CoGe3Pt3Si (Pm, monoclinic) was studied in PBEsol, where its average DOS within approximately ±0.2 eV of the Fermi level equals 0.313 states/eV per atom.
LiSbSe2 (R-3m) was studied in WC, where its average volume per atom equals 22.8 Å³ per atom.
Within PBEsol, ordered K0.5Li0.5TaO3 (R3, rhombohedral) is found to have a unit-cell edge length a of 5.542 Å, a lattice parameter c of 13.89 Å, a theoretical density of 6.795 g/cm^3, a mean NN distance of 2.018 Å, a d_min(Ta–first shell) of 1.919 Å and a distance from tantalum to the furthest atom in its first coordination sphere of 2.071 Å.
Within PBEsol, O5TaV (Pm, monoclinic) (under 3 GPa) is found to have a calculated minimum direct band gap of 1.354 eV.
Within PBEsol, Co6Nb7 mu phase is found to have an average volume per atom of 13.8 Å³ per atom.
In the lab, O3SrZr (Pnma) shows a volume of 13.79 Å³/atom (diffraction). Within rigid-ion Morse (force field), O3SrZr (Pnma, orthorhombic) is found to have an average volume per atom of 14.0 Å³ per atom.
Within SCAN, CrO6Pb2Ti (P4/mmm, tetragonal) is found to have an average DOS within approximately ±0.2 eV of the Fermi level of 0.295 states/eV per atom, an electron spin polarization in an energy window around EF of 99.76 % and a highest spin moment of any atom of 2.168 Bohr magnetons.
Ba2O6SnZr (Fm-3m, cubic) (-0.75% [111] uniaxial strain) was studied in PBE (remark: doubtful), where its orientationally averaged effective hole mass (harmonic average) equals 1.227 m0.
BGaIn2N4 (Pm, monoclinic) was studied in r²SCAN, where its ΔEf equals -0.12 eV/atom.
Within PBEsol, AsSb (R3m, rhombohedral) (remark: without LO-TO splitting) is found to have a highest optical phonon frequency at Γ of 171 cm⁻¹.
AlAs2B (Amm2, orthorhombic) was studied in LDA, where its calculated minimum direct band gap equals 0.805 eV.
Within PBEsol, ordered Ba0.5Sr0.5NbO3 (P4/mmm, tetragonal) is found to have an average volume per atom of 13.2 Å³ per atom.
Measurements on AuCu3 (L12, Pm-3m) find a formation enthalpy of -26.8 kJ/mol. Within WC, AuCu3 (P-6m2, hexagonal) is found to have a ΔEf of 0.11 eV/atom.
A sheet of TiSnS4 (+3% biaxial strain in its plane) was studied in MACE-MPA-0 (machine-learned potential), where its softest optical mode frequency at q = 0 (negative if unstable) equals -148.4 cm⁻¹.
Experiment gives SZn (P63mc) a volume of 19.81 Å³/atom (4-layer polytype, diffraction). Within PBEsol, 4H-SZn (initial space group P63mc) is found to have an average volume per atom of 19.2 Å³ per atom.
Within PW91, Li2NiO4Zr (C2/m, monoclinic) (-2.4% [010] uniaxial strain) is found to have an orientationally averaged effective hole mass (harmonic average) of 1.412 m0, a highest spin moment of any atom of 1.527 Bohr magnetons, an energy difference ΔE with respect to the unstrained lattice of 4.974 meV atom⁻¹ and a uniaxial stress (+ tensile, − compressive) of -6.796 GPa.